DFT results

With r2SCAN, we obtain for tetragonal Np1 O6 Y2 (P4_2/mnm, tetragonal) a volume per atom of 14.6 Å3/atom.
Calculations on tetragonal Be4 P3 Rb1 (P4/mmm, tetragonal) with r2SCAN yield a volume per atom of 16.3 Å3/atom.
With r2SCAN, we obtain for monoclinic Au4 La3 Pt2 (C2/m, monoclinic) a volume per atom of 23.7 Å3/atom.
With r2SCAN, we obtain for monoclinic Cu4 Li2 S3 (C2/m, monoclinic) a volume per atom of 15.3 Å3/atom.
Calculations on monoclinic Pt1 Sn1 Sr2 (P2_1/m, monoclinic) with r2SCAN yield a volume per atom of 31.6 Å3/atom.
With r2SCAN, we obtain for orthorhombic In3 Pt5 (Cmmm, orthorhombic) a volume per atom of 16.9 Å3/atom.
With r2SCAN, we obtain for LaCu3In2 (Cmmm) a volume per atom of 19.3 Å3/atom.
Calculations on orthorhombic Al1 Ca1 Mg2 (Cmcm, orthorhombic) with r2SCAN yield a volume per atom of 25.2 Å3/atom.
Experimentally, C2H12O4S (P21/c) has a volume of 9.34 Å³/atom (195 K, diffraction). Calculations on monoclinic C2H12O4S (P2_1/c, monoclinic) with r²SCAN+rVV10 yield a volume per atom of 8.5 Å3/atom.
With r2SCAN, we obtain for GdCd3 (P63/mmc) a volume per atom of 23.6 Å3/atom.
With r2SCAN, we obtain for tetragonal Ag1 Zn2 Zr2 (P4/mbm, tetragonal) a volume per atom of 18.3 Å3/atom.
With r2SCAN, we obtain for trigonal Fe2 Ga1 Ni3 (P-3m1, trigonal) a volume per atom of 11.6 Å3/atom.
With r2SCAN, we obtain for monoclinic B4 Cl5 La4 (C2/m, monoclinic) a volume per atom of 22.2 Å3/atom.
With r²SCAN+rVV10, we obtain for monoclinic La2 Se4 Sn1 (C2/m, monoclinic) a volume per atom of 32.1 Å3/atom.
Calculations on MoAl (P4/nmm) with r2SCAN yield a volume per atom of 15.2 Å3/atom.
With r2SCAN, we obtain for YAg5Al7 (Imm2) a volume per atom of 17.4 Å3/atom.
With r2SCAN, we obtain for tetragonal In1 Mg3 Pd4 (I4/mmm, tetragonal) a volume per atom of 16.2 Å3/atom.
In experiments on As1 Fe1 O4 (P21/c), the volume is 12.36 Å³/atom (diffraction). Calculations on tetragonal As1 Fe1 O4 (I-4, tetragonal) with r²SCAN+U yield a volume per atom of 17.8 Å3/atom.
Calculations on Ca2Pt3Au4 (Fmmm) with r2SCAN yield a volume per atom of 18.9 Å3/atom.
With r2SCAN, we obtain for rhombohedral Pd6 Si1 Y2 (R-3m, rhombohedral) a volume per atom of 17.4 Å3/atom.
With r2SCAN, we obtain for orthorhombic B2 Ga1 Ti2 (Cmmm, orthorhombic) a volume per atom of 11.2 Å3/atom.
With r²SCAN+rVV10, we obtain for orthorhombic La4 S3 Sb1 (Pmmm, orthorhombic) a volume per atom of 27.7 Å3/atom.
Calculations on monoclinic Br6 Cd2 Hg1 In2 (P2/m, monoclinic) with r²SCAN+rVV10 yield a volume per atom of 29.0 Å3/atom.
Calculations on RaF4 (R-3m) with r2SCAN yield a volume per atom of 15.1 Å3/atom.
With r2SCAN, we obtain for trigonal Cs1 O8 P2 Ru1 (P-3, trigonal) a volume per atom of 15.5 Å3/atom.
In experiments on B9 Cs4 Se9 (P-1), the volume is 26.52 Å³/atom (diffraction). Calculations on triclinic B9 Cs4 Se9 (P-1, triclinic) with r²SCAN+rVV10 yield a volume per atom of 26.1 Å3/atom.
Calculations on Ag5InGa2 (Immm) with r2SCAN yield a volume per atom of 17.9 Å3/atom.
Calculations on trigonal Pa2 Se6 Sr1 (P-31m, trigonal) with r²SCAN+rVV10 yield a volume per atom of 32.0 Å3/atom.
Calculations on tetragonal Ca1 Cd1 F6 Fe1 (P4_2nm, tetragonal) with r²SCAN+U yield a volume per atom of 14.4 Å3/atom.
With r²SCAN+rVV10, we obtain for SnReO4Cl (Pmn21) a volume per atom of 17.2 Å3/atom.
With r²SCAN+rVV10, we obtain for orthorhombic Br5 Na1 Pb1 Rb2 (Cmc2_1, orthorhombic) a volume per atom of 34.4 Å3/atom.
Calculations on hexagonal Na12 Rb2 Te7 (P-6, hexagonal) with r²SCAN+rVV10 yield a volume per atom of 31.1 Å3/atom.